DFT results

Within r2SCAN, Ag4In9Y11 in Cmmm is found to have a volume of 25.3 Å³/atom.
AgBa8Zn2 in C2/m was studied in r2SCAN, where its volume equals 44.9 Å³/atom.
Within r2SCAN, La3NiPt2ZnSn2 in Amm2 is found to have a volume of 22.6 Å³/atom.
Within r2SCAN+U, AgBr6NpRb in P-31c is found to have a volume of 39.1 Å³/atom.
CuPSe2Y4 in P2/m was studied in r2SCAN, where its volume equals 23.5 Å³/atom.
Within r2SCAN+rVV10, Cl6KNaRh in P312 is found to have a volume of 27.3 Å³/atom.
Within r2SCAN, FeNa3S8Sn3 in R-3m is found to have a volume of 21.9 Å³/atom.
Within r2SCAN, CuHfPtRu in Pmmm is found to have a volume of 15.0 Å³/atom.
Within r2SCAN+U, NiO6Sr2W in C2/m is found to have a volume of 12.3 Å³/atom. Experiment gives NiO6Sr2W (I4/m) a volume of 12.22 Å³/atom (diffraction).
MoO12Sb4 in I4/mmm was studied in r2SCAN+U, where its volume equals 12.6 Å³/atom.
CuLiSe3Th in Cmcm was studied in r2SCAN, where its volume equals 24.1 Å³/atom.
Au6CuPt2 in C2/m was studied in r2SCAN, where its volume equals 16.4 Å³/atom.